With DFT (r2SCAN), we obtain for SrNiN [Pnma] a bulk modulus B0 of 75 GPa. With DFT (r2SCAN), we obtain for Mn5ZnGa4 [P-1] a bulk modulus B0 of 95 GPa. Calculations on BaAuGa [P2₁3, cubic] with DFT (r2SCAN) yield a bulk modulus B0 of 52 GPa. With r2SCAN+rVV10, we obtain for InGa₂P₃ [Cc, monoclinic] a bulk modulus B0 of 83 GPa. Calculations on Bi4O7 [P-1] with DFT (r2SCAN) yield a bulk modulus B0 of 80 GPa. In experiments on it, the bulk modulus is 101 GPa (synchrotron powder XRD in a diamond anvil cell). Calculations on K₂MnO₄ [Pnma, orthorhombic] with r2SCAN+U yield a bulk modulus B0 of 31 GPa. Calculations on Ni₂V₄O₉ [Cc, monoclinic] with r2SCAN+U yield a bulk modulus B0 of 211 GPa. Calculations on Mg₂Pb₂AsP₃ [C2, monoclinic] with r2SCAN+rVV10 yield a bulk modulus B0 of 54 GPa.